Computed values

HgCd5S3Se3 (Cm); PET-OMAD-S (machine-learned potential); bulk modulus B0: 55 GPa
AgCu4Al3 (P3m1), (11-20) surface, 5.5 Å film; vdW-DF2; E_vac − EF: 4.22 eV
ReMoS4 (Pm), free-standing 2D crystal, 2-layer slab; rVV10; cleavage energy: 0.49 J m-2
Pt2Co5 (C2/m); DFT (r2SCAN) (remark: doubtful: it includes the strain energy of another functional's geometry); ΔEf: -0.08 eV per atom
BiSr4Br5 (C2/m); hybrid DFT (HSE06); theoretical energy band gap: 1.92 eV
triclinic CaGe2O5, Ba at the Ca position, site fraction 1/4; r2SCAN+SOC (remark: doubtful: it includes the strain energy of another functional's geometry); ΔE_sub: 1.21 eV
Zn2Zr3Sc2 (R3m), neutral Zn-site vacancy (next to 4 Sc, 3 Zn and 4 Zr), 28-site supercell, all Δμ = 0 relative to the elemental phases; DFT-PBEsol; defect formation enthalpy ΔHf: 1.82 eV
WTaN (P4/nmm), (100) slab, slab thickness = 7.7 Å; HSE12s (remark: doubtful: it includes the strain energy of another functional's geometry); E_surf: 3.86 J m-2
CuLuSi (P63/mmc); DFT-PBEsol; ΔEf: -0.68 eV per atom
Cd2MgSTe2 (P3m1); DFT (r2SCAN); average electron effective mass: 0.17 m₀
HfFe4Ge6 (I-42m); HISS; theoretical energy band gap: 0.82 eV
AgPd2Ti2 (P4/mbm), (100) slab, slab thickness = 11.1 Å; HISS; theoretical energy band gap: 0.00 eV
B19′ TiNi, (100) slab, slab thickness = 5.6 Å; hybrid DFT (HSE06); average DOS within approximately ±0.2 eV of the Fermi level: 0.515 states/eV per atom
HfLa3Sb5 (P63/mcm); DFT (r2SCAN); lattice constant a: 9.665 Å; c-axis length: 6.410 Å; vs expt.: a = 9.577 Å (295 K, powder X-ray diffraction)
Pd2PtGe4 (P-1); DFT-PBEsol; average DOS within approximately ±0.4 eV of the Fermi level: 0.348 states/eV per atom
FeOBr (P2/c), neutral native Br interstitial, 24-atom simulation cell; hybrid DFT (HSE06) (remark: doubtful: the cell, or its vacuum, may be too small for this result); theoretical widest gap in the density of states around EF: 0.903 eV; theoretical energy of the lowest unoccupied state relative to the highest occupied state: 0.903 eV; net spin magnetisation per cell: 1 μB
InCuAg4 (P3m1), neutral In-site vacancy, 24-site supercell, all Δμ = 0 relative to the elemental phases; PET-OMat-S (machine-learned potential); defect formation enthalpy ΔHf: -0.43 eV
Co2NbB2 (Cmc21), (010) slab, slab thickness = 19.0 Å; vdW-DF3-opt1 (remark: doubtful: it includes the strain energy of another functional's geometry); E_surf: 3.50 J m-2
CuRh3 (R-3m), (11-20) slab, slab thickness = 6.7 Å; hybrid DFT (HSE06); E_vac − EF: 4.59 eV
SnCu3Pt4 (I4/mmm), neutral Cu-site vacancy (next to 4 Cu and 8 Pt), 32-site supercell, all Δμ = 0 relative to the elemental phases; PET-OMat-S (machine-learned potential); defect formation enthalpy ΔHf: 1.29 eV
VAl5 (P6322), (10-10) surface, 12.6 Å film; PBEsol+DMFT; theoretical energy band gap: 0.00 eV
HfCaSiO5 (C2/c), Lu at the Ca position, 25% Lu doping; DFT-PBEsol (remark: doubtful); net spin magnetisation per cell: 0.259 μB; highest spin moment of any atom: 0.021 μB
LaCO (C2/m), (010) slab, slab thickness = 7.9 Å; PET-OMAD-S (machine-learned potential); E_surf: 0.65 J m-2
Ti3SiO8 (Immm); DFT-PBEsol; theoretical energy band gap: 1.52 eV